Ga2Al5P4Sb3 in R3m; PET-MAD-S 1.6 (machine-learned potential); average volume per atom 24.0 Å³ per atom
Ca2MgSi3 in R-3m; PET-MAD-S 1.6 (machine-learned potential); formation enthalpy -0.30 eV atom⁻¹
orthorhombic perovskite potassium metaniobate, under biaxial strain of -2.4% in the (001) plane; DFT-PBEsol; static relative permittivity 34.5 [observed: unstrained KNbO3 (Amm2): static permittivity 700 (293 K, approximate value)]
CrMo2Os6Si3 in Immm; DFT-PBEsol; θ_D from the mean sound velocity 317.7 K
CuIn in P-1, fixed AuIn cell; PBEsol+D3(BJ); calculated energy band gap 0.00 eV
Hf3SSe4Te in P3m1, +0.5% [11-20] uniaxial strain; vdW-DF2; calculated energy band gap 0.00 eV
ordered Sr0.5Ca0.5Te in P4/mmm; DFT-r2SCAN (remark: without LO-TO splitting); highest-frequency Γ mode without LO–TO splitting 144 cm^-1
WNi in P4/mmm; vdW-DF2; average DOS within approximately ±0.2 eV of the Fermi level 0.903 states/eV per atom; mean Fermi speed 4.095 10⁵ m/s
TiB3 in C2/m; PBEsol+DMFT; largest screened d-shell local moment in the paramagnetic phase 0.094 μB; largest instantaneous d-electron local moment 1.559 μB; quasiparticle mass renormalisation 1.069
Mn2Pb in P63/mmc; PBEsol+SOC; calculated energy band gap 0.00 eV
CaAl2O4 (calcium monoaluminate) in P21/m, under biaxial strain of +1.6% in the (001) plane; DFT-HSE06; average volume per atom 10.6 Å³ per atom [observed: unstrained CaAl2O4 (P21/c): volume 12.73 Å³/atom (diffraction)]
Ti3Fe2Ga3 in P-62m; HSEsol; calculated energy band gap 0.00 eV
stannite-type copper manganese tin sulfide, under biaxial strain of +1.5% in the (110) plane; r2SCAN+rVV10 (remark: doubtful: the gap is so narrow that the bands may be crossed or inverted); calculated energy band gap 0.14 eV [observed: unstrained Cu2MnSnS4 (stannite, I-42m): band gap 1.59 eV (direct)]
YRh2B2 in Fddd; OFR2; calculated energy band gap 0.00 eV
HfMnAuRh in F-43m, on the lattice of HfMnRuRh; DFT-PBEsol; calculated energy band gap 0.00 eV
Ba2H3Br in P-3m1, fixed Ba2H3I cell; DFT-HSE06; calculated minimum direct band gap 3.352 eV
AgAuCuVTe4 in P222; PET-MAD-S 1.6 (machine-learned potential); wavenumber of the lowest-lying optical phonon at the Brillouin zone centre (negative if imaginary) 36.05 cm^-1
GaAl2P2Sb in I-4m2, under biaxial strain of +1% in the (001) plane; DFT-r2SCAN; E_strain 1.670 meV/atom; average in-plane stress (σ_xx + σ_yy)/2 (tensile > 0) 1.174 GPa
ordered Mg0.5Zn0.5S0.75Te0.25 in R3m; SOGGA; formation enthalpy -0.82 eV atom⁻¹
Ba2LaTaSe6 in R-3; vdW-DF2; directionally averaged hole effective mass (harmonic mean) 0.389 mₑ; C11 75.23 GPa; C12 41.57 GPa; C13 28.87 GPa; C33 57.18 GPa
Ca2PdInN in P4/mmm; DFT-PBEsol; average DOS within approximately ±0.2 eV of the Fermi level 0.676 states/eV per atom; Voigt–Reuss–Hill shear modulus 38.51 GPa; polycrystalline Young's modulus (Hill) 98.42 GPa; C11 131.2 GPa; C12 13.09 GPa; C13 59.95 GPa
BeCd2Zn2S5 in Imm2; DFT-HSE06; calculated minimum direct band gap 2.876 eV
CaAl2Se4 in Cccm; MACE-MPA-0 (machine-learned potential) (remark: without LO-TO splitting); highest-frequency Γ mode without LO–TO splitting 404 cm^-1
TiRhAg2Al8 in P422; PBEsol+SOC; average DOS within approximately ±0.4 eV of the Fermi level 0.459 states/eV per atom
SrRhGa in P4/nmm; DFT-PBEsol (remark: doubtful); ab-plane electron-phonon resistivity at 300 K 53.88 μΩ cm; e-ph resistivity at 300 K (I ∥ c) 39.12 μΩ cm; EPC constant λ 0.140; electronic MFP λ_e (T = 300 K) 11.92 nm
Sr2SbBr in R-3m; DFT-PBEsol (remark: doubtful); static relative permittivity 15.0
PtCu2Al in P4/mmm; BLYP; average DOS within approximately ±0.2 eV of the Fermi level 0.396 states/eV per atom; mean Fermi speed 6.912 10⁵ m/s
Al2C3N6 in R-3c; DFT-PBEsol; wavenumber of the lowest-lying optical phonon at the Brillouin zone centre (negative if imaginary) 82.19 cm^-1; average ε_∞ 3.855; n_∞ (orientational average) 1.963; n_e − n_o 0.606
Ti6BSb2 in P-62m; DFT (LDA); average DOS within approximately ±0.2 eV of the Fermi level 0.483 states/eV per atom
Hg2Mg4SeTe5 in P3m1, +1.6% [11-20] uniaxial strain; evGW@r2SCAN; calculated minimum direct band gap 0.816 eV
FeRhCo4 in Amm2; vdW-DF-C09 (remark: doubtful: it includes the strain energy of another functional's geometry); formation enthalpy 0.05 eV atom⁻¹
Sr2LaNi in P4mm, on the lattice of Ca2LaNi; vdW-DF-cx; calculated energy band gap 0.00 eV